DFT results

We ran SevenNet-0 (machine-learned potential) on tetragonal AlRh2YGe (P4/nmm) and found that its volume is 17.9 Å³/atom.
When monoclinic AlIn4N3As2 (Cm) (-1% uniaxial deformation along [010]) is calculated with DFT-HSE06, the volume is 18.3 Å³/atom.
When orthorhombic NbSrNO2 (Ima2) is calculated with MACE-MPA-0+D3(BJ) (machine-learned potential), the volume is 13.5 Å³/atom.
When In5AlP4As2 (P3m1) is calculated with GFN1-xTB (tight binding), the volume is 25.9 Å³/atom.
We ran SOGGA on Sc6Ru3Ir2 (Immm) and found that its volume is 17.2 Å³/atom.
When HfSnO4 (Cmmm) is calculated with DFT-PBEsol, the volume is 12.3 Å³/atom.
Measurements on unstrained BaNb2O6 (P21/c) find a volume of 13.86 Å³/atom (diffraction). We ran DFT-PBEsol on orthorhombic BaNb2O6 (barium metaniobate) (Pmma) (under biaxial strain of -1.6% in the (010) plane) and found that its volume is 13.5 Å³/atom.
Experiment gives In (I4/mmm) a volume of 26.02 Å³/atom (diffraction). When In (Im-3m) is calculated with SCAN+rVV10, the volume is 26.3 Å³/atom.
When rhombohedral Pb3HgSe2Te2 (R3m) is calculated with DFT-HSE06, the volume is 30.8 Å³/atom.
When triclinic C4H20B4Cl2N2O6 (P-1) is calculated with HSE06+D3, the volume is 9.4 Å³/atom.
We ran MACE-MPA-0 (machine-learned potential) on tetragonal Cu3Au5 (I4mm) (at p = 8 GPa) and found that its volume is 15.1 Å³/atom.
We ran rev-vdW-DF2 on monoclinic B2ClBr5 (Pm) (at p = 2 GPa) and found that its volume is 25.3 Å³/atom.
When monoclinic Zn4Cd2S2TeSe3 (Cm) is calculated with Stillinger-Weber (force field), the volume is 24.5 Å³/atom.
In experiments on C22H14 (P-1) at ambient pressure, the volume is 9.61 Å³/atom (103 K, diffraction). We ran HSE06+D3 on C22H14 (P-1) (at 0.5 GPa) and found that its volume is 9.0 Å³/atom.
We ran DFT-r2SCAN on orthorhombic SnIn2MgAs4 (Aem2) and found that its volume is 28.0 Å³/atom.
We ran vdW-DF2 on tetragonal IrSi4O10 (P4/ncc) and found that its volume is 14.1 Å³/atom.
We ran DFT-PBEsol on hexagonal GaW3C2 (P6_3/mmc) (at p = 12 GPa) and found that its volume is 11.7 Å³/atom.
We ran r2SCAN+SOC on hexagonal Tl3RuY3Ge2 (P-62m) and found that its volume is 22.7 Å³/atom.
We ran rVV10 on hexagonal VMoS2Se2 (P-6m2) and found that its volume is 19.5 Å³/atom.
When orthorhombic PbRb2Sb2 (Ibam) is calculated with DFT-r2SCAN, the volume is 45.4 Å³/atom.
We ran DFT-PBEsol on tetragonal Rh4CoCr2V (I4/mmm) (remark: doubtful) and found that its volume is 12.5 Å³/atom.
In the lab, unstrained TaB2 (P6/mmm) shows a volume of 8.81 Å³/atom (diffraction). When AlB2-type tantalum diboride (P6/mmm) (under biaxial strain of +3% in the (10-10) plane) is calculated with MS2, the volume is 9.5 Å³/atom.
When tetragonal Sn4CuPt3Ba2 (P-4m2) (at p = 1 GPa) is calculated with PET-OMat-S (machine-learned potential), the volume is 24.4 Å³/atom.
We ran SevenNet-0 (machine-learned potential) on orthorhombic Rh10VMn (Imm2) (remark: not the ground state) and found that its volume is 14.0 Å³/atom.
When Hf5Co (Cmmm) is calculated with DFT-HSE06, the volume is 20.3 Å³/atom.
When orthorhombic ZrSnO3 (Amm2) (under biaxial strain of +0.5% in the (010) plane) is calculated with DFT-HSE06, the volume is 14.6 Å³/atom.
We ran DFT-r2SCAN on monoclinic Al3Cu3Ru4 (Cm) (under biaxial strain of +0.8% in the (001) plane) and found that its volume is 13.2 Å³/atom.
We ran DFT-r2SCAN on MnTaMoIr (P-43m) (remark: doubtful) and found that its volume is 15.3 Å³/atom.
We ran DFT-PBEsol on cubic SnTiBa2O6 (Fm-3m) and found that its volume is 13.3 Å³/atom.
When KNCO (R3m) is calculated with DFT-HSE06, the volume is 20.4 Å³/atom.
When rhombohedral Mg2NCl (magnesium nitride chloride) (R-3m) is calculated with PET-OMat-S (machine-learned potential), the volume is 14.3 Å³/atom.
We ran DFT-r2SCAN on tetragonal HgCu2Sc3 (P4/mmm) and found that its volume is 18.4 Å³/atom.